According to r2SCAN, orthorhombic KNbTeO₆ (Ima2, no. 46) has a theoretical density of 4.31 g/cm3, an energy relative to competing phases of -63 meV atom⁻¹ and an atomisation energy per atom of 4.99 eV per atom.
According to r2SCAN, monoclinic Ni₉Pt (P2/m, no. 10) has a theoretical density of 10.79 g/cm3, an energy relative to competing phases of 49 meV atom⁻¹, an atomisation energy per atom of 4.74 eV per atom and a density of states at the Fermi level of 1.18 per eV per atom.
At the r2SCAN level, BaCu4Ag (Cmmm) shows a theoretical density of 7.76 g/cm3, an energy relative to competing phases of 91 meV atom⁻¹, an atomisation energy per atom of 3.41 eV per atom and a density of states at the Fermi level of 0.40 per eV per atom.
According to r2SCAN, orthorhombic TaW₃ (Cmcm, no. 63) has a theoretical density of 18.61 g/cm3, an energy relative to competing phases of 14 meV atom⁻¹ and a density of states at the Fermi level of 0.34 per eV per atom.
At the r2SCAN level, monoclinic RaHf₈C₂N₈ (P2/m, no. 10) shows a theoretical density of 11.19 g/cm3, an energy relative to competing phases of 6 meV atom⁻¹, an atomisation energy per atom of 7.27 eV per atom and a density of states at the Fermi level of 0.10 per eV per atom.
At the PBEsol level, monoclinic Zn₁₂As₇Te₂ (C2/m, no. 12) shows a theoretical density of 5.77 g/cm3 and a density of states at the Fermi level of 0.16 per eV per atom.
At the r2SCAN level, hexagonal NdCo₃Si₂ (P6/mmm, no. 191) shows a theoretical density of 7.50 g/cm3, an energy relative to competing phases of 71 meV atom⁻¹ and a density of states at the Fermi level of 0.37 per eV per atom.
According to r2SCAN, orthorhombic Ni₆SnSb (Pmm2, no. 25) has a theoretical density of 9.82 g/cm3, an energy relative to competing phases of 17 meV atom⁻¹, an atomisation energy per atom of 4.33 eV per atom and a density of states at the Fermi level of 0.63 per eV per atom.
At the r2SCAN level, tetragonal CsPt₄CdB₂ (I4̄2m, no. 121) shows a theoretical density of 10.30 g/cm3, an energy relative to competing phases of 98 meV atom⁻¹, an atomisation energy per atom of 4.92 eV per atom and a density of states at the Fermi level of 0.51 per eV per atom.
According to r2SCAN, monoclinic LaBiO₃ (C2/m, no. 12) has a theoretical density of 7.03 g/cm3 and an atomisation energy per atom of 5.45 eV per atom.
At the r2SCAN level, tetragonal MgS (magnesium sulphide) (P4, no. 75) shows a theoretical density of 2.58 g/cm3, an energy relative to competing phases of 41 meV atom⁻¹ and an atomisation energy per atom of 3.97 eV per atom. In experiments on MgS (Fm-3m), the cohesive energy is 4.04 eV per atom (with the zero-point energy taken out). In experiments on MgS (cubic, Fm-3m), the density is 2.68 g/cm³ (298 K).
According to r2SCAN, rhombohedral Y₂Ru₃Ga (R3̄m, no. 166) has a theoretical density of 8.51 g/cm3, an energy relative to competing phases of 2 meV atom⁻¹, an atomisation energy per atom of 5.45 eV per atom and a density of states at the Fermi level of 0.60 per eV per atom.
At the r2SCAN+rVV10 level, monoclinic CuAlSiTe₄ (Pc, no. 7) shows a theoretical density of 5.20 g/cm3, an energy relative to competing phases of 21 meV atom⁻¹ and an atomisation energy per atom of 3.49 eV per atom. In experiments on CuAlSiTe4 (tetragonal), the density is 4.86 g/cm³ (calculated from X-ray cell).
According to r2SCAN, monoclinic ordered CaHg₁.₅Cd₀.₅O₃ (C2/m, no. 12) has a theoretical density of 7.27 g/cm3, an energy relative to competing phases of 3 meV atom⁻¹ and an atomisation energy per atom of 3.53 eV per atom.
At the r2SCAN level, trigonal Ba₅Si₄O₈Cl₁₀ (P3̄m1, no. 164) shows a theoretical density of 3.16 g/cm3, an energy relative to competing phases of 36 meV atom⁻¹ and an atomisation energy per atom of 5.34 eV per atom.
According to r2SCAN+rVV10, Sr6Mg2As2Te5 (R-3m) has a theoretical density of 4.60 g/cm3, an energy relative to competing phases of 18 meV atom⁻¹ and an atomisation energy per atom of 3.99 eV per atom.
According to r2SCAN, rhombohedral Ir₅Si₄ (R3̄m, no. 166) has a theoretical density of 14.33 g/cm3, an energy relative to competing phases of 211 meV atom⁻¹, an atomisation energy per atom of 6.52 eV per atom and a density of states at the Fermi level of 0.81 per eV per atom.
At the PBEsol level, tetragonal BiCu₂O₄ (I4₁/a, no. 88) shows a theoretical density of 8.26 g/cm3, an energy relative to competing phases of -41 meV atom⁻¹ and a density of states at the Fermi level of 0.55 per eV per atom.
According to r2SCAN, trigonal Mg₂Hf₄N (P3̄m1, no. 164) has a theoretical density of 9.47 g/cm3, an energy relative to competing phases of 72 meV atom⁻¹, an atomisation energy per atom of 5.39 eV per atom and a density of states at the Fermi level of 0.73 per eV per atom.
According to r2SCAN, hexagonal KAu₄In₆ (P6̄m2, no. 187) has a theoretical density of 9.83 g/cm3, an energy relative to competing phases of 7 meV atom⁻¹, an atomisation energy per atom of 2.95 eV per atom and a density of states at the Fermi level of 0.31 per eV per atom.
According to r2SCAN, Rh2Ir7HgSn8Bi2 (R-3m) has a theoretical density of 12.38 g/cm3, an energy relative to competing phases of 38 meV atom⁻¹, an atomisation energy per atom of 4.82 eV per atom and a density of states at the Fermi level of 0.39 per eV per atom.
According to PBEsol, cubic NiRhAl₂ (Fm3̄m, no. 225) has a theoretical density of 7.12 g/cm3, an energy relative to competing phases of 56 meV atom⁻¹ and a density of states at the Fermi level of 0.61 per eV per atom.
According to r2SCAN, trigonal BaGa₄O₇ (P312, no. 149) has a theoretical density of 5.72 g/cm3 and an atomisation energy per atom of 5.08 eV per atom.
At the r2SCAN+rVV10 level, monoclinic NdBi₁₅SbOSe₁₀ (Pm, no. 6) shows a theoretical density of 8.14 g/cm3, an energy relative to competing phases of 79 meV atom⁻¹ and a density of states at the Fermi level of 0.13 per eV per atom.
At the PBEsol level, Sr8Cu4(NO4)(AsO4)7 (Pm) shows a theoretical density of 4.29 g/cm3 and an energy relative to competing phases of 67 meV atom⁻¹.
At the r2SCAN level, hexagonal Mo₂PtN (P6₃/mmc, no. 194) shows a theoretical density of 13.10 g/cm3, an energy relative to competing phases of 150 meV atom⁻¹, an atomisation energy per atom of 5.73 eV per atom and a density of states at the Fermi level of 0.75 per eV per atom.
According to r2SCAN, triclinic Ba₃MoO₆ (P1, no. 1) has a theoretical density of 6.20 g/cm3, an energy relative to competing phases of -11 meV atom⁻¹ and an atomisation energy per atom of 5.70 eV per atom.
According to r2SCAN, MoSi2-type FeAl₂ has a theoretical density of 4.82 g/cm3, an energy relative to competing phases of -22 meV atom⁻¹, an atomisation energy per atom of 4.22 eV per atom and a density of states at the Fermi level of 0.01 per eV per atom.
At the r2SCAN level, ReMn3Co8Ge4 (Pm-3m) shows a theoretical density of 9.76 g/cm3, an energy relative to competing phases of 41 meV atom⁻¹, an atomisation energy per atom of 4.56 eV per atom and a density of states at the Fermi level of 0.35 per eV per atom.
At the r2SCAN level, ScHfN2 (P4/nmm) shows a theoretical density of 9.12 g/cm3, an energy relative to competing phases of 18 meV atom⁻¹, an atomisation energy per atom of 7.08 eV per atom and a density of states at the Fermi level of 0.22 per eV per atom.
According to r2SCAN, orthorhombic FeAlB (Cmcm, no. 63) has a theoretical density of 5.16 g/cm3, an energy relative to competing phases of 99 meV atom⁻¹, an atomisation energy per atom of 5.00 eV per atom and a density of states at the Fermi level of 0.23 per eV per atom.
According to r2SCAN, hexagonal AlV₃Mo₆S₁₈ (P6₃/mmc, no. 194) has a theoretical density of 4.47 g/cm3, an energy relative to competing phases of 69 meV atom⁻¹ and an atomisation energy per atom of 4.74 eV per atom.